Computed values

crystal  space group  system  functional  remark  volume [Å³/atom]  experimental value
mu-phase Ta₇Fe₆  -  -  EAM (force field)  -  14.4  -
CrFe5Cu2  I4/mmm  -  MACE-MPA-0 (machine-learned potential)  -  11.7  -
barium nickel chloride BaNiCl₆  No. 166  -  PET-OMAD-S (machine-learned potential)  -  23.3  -
calcium scandium niobium oxide Ca₂ScNbO₆  No. 225  -  r²SCAN  -  12.9  -
intermetallic Pd₄Cu₃Sn₂  No. 12  biaxial ε∥ = +1%, (100) plane  r2SCAN+D3(BJ)-ATM  -  15.0  -
Ga₇N₂P₂As₃  No. 8  -  GGA-PBEsol  -  18.1  -
titanium oxide Ti₆O  No. 163  biaxial ε∥ = -2%, (0001) plane  GGA-PBEsol  -  14.4  unstrained Ti6O (P-31c): volume 15.49 Å³/atom (diffraction)
LaAu5  P6/mmm  -  PET-OMat-S (machine-learned potential)  -  21.5  -
iron tin germanide Fe₁₀SnGe  No. 12  -  GGA-PBEsol  -  11.7  -
σ-Ta2Al  P42/mnm  -  EAM (force field)  -  18.1  -
hafnium platinum selenide Hf₃PtSe₈  No. 164  -  r2SCAN+D3(BJ)  -  24.2  -
Zr6C  P-31m  -  r2SCAN+SOC  -  21.3  -
C5H10N2O7P2  P-1  at 6 GPa  r2SCAN+D3(BJ)  -  7.6  C5H10N2O7P2 (P-1) at ambient pressure: volume 9.14 Å³/atom (298 K, diffraction)
zirconium titanium tin sulfide ZrTiSnS₆  No. 156  -  r2SCAN+rVV10  -  21.7  -
titanium vanadium oxide TiVO₄  No. 26  biaxial ε∥ = -0.75%, (001) plane  GGA-PBEsol  -  15.7  -
intermetallic Zr₂Ta₃Cr  No. 166  under uniaxial strain of +2.4% in the [11̄00] direction  GGA-PBEsol  -  18.6  -
Ba₂CaMgCd₂Bi₂As₂  No. 8  -  PET-MAD-S 1.6 (machine-learned potential)  -  30.6  -
Sn₃Ge₅S₈  No. 8  ordered Cm structure with 38% unlike-atom pairs  MACE-MPA-0 (machine-learned potential)  -  22.7  -
LiAcFeH6  P3m1  -  SevenNet-0 (machine-learned potential)  -  10.1  -
La2Pt4GaAl3  P-4m2  -  PET-OMat-S (machine-learned potential)  -  19.8  -
BaCo4O7  P63/m  -  GGA-PBEsol  not the ground state; doubtful  11.7  -
yttrium cobalt germanide YCo₂Ge₂  No. 139  -  vdW-DF-cx  -  15.5  -
intermetallic UCu₂Sn₂  No. 129  -  PET-OMat-S (machine-learned potential)  -  20.6  -
CuAl₂S₃I  No. 8  under uniaxial strain of +3% in the [100] direction  GGA-PBEsol  -  22.1  -
intermetallic Pd₃Al  No. 221  -  r2SCAN-L  -  14.8  -
molybdenum arsenide MoAs₂  No. 36  under 12 GPa pressure  PET-OMat-S (machine-learned potential)  -  16.0  MoAs2 (C2) at ambient pressure: volume 16.77 Å³/atom (diffraction)
W4Ag  I4/m  -  EAM (force field)  -  16.5  -
indium gallium aluminum arsenide InGa₃Al₃As₇  No. 160  -  GGA-PBEsol  -  23.5  -
PbGe3  P-4m2  +1% biaxial strain in the (110) plane  PET-OMat-S (machine-learned potential)  -  28.8  -
C8H7ClO2Ru  P-1  +2% biaxial strain in the (001) plane  r2SCAN+D3(BJ)  -  11.9  -
intermetallic ReRuIr₄  No. 10  -  PET-OMat-S (machine-learned potential)  -  14.5  -
intermetallic GdNi₄In  No. 216  -  PET-OMat-S (machine-learned potential)  -  14.7  -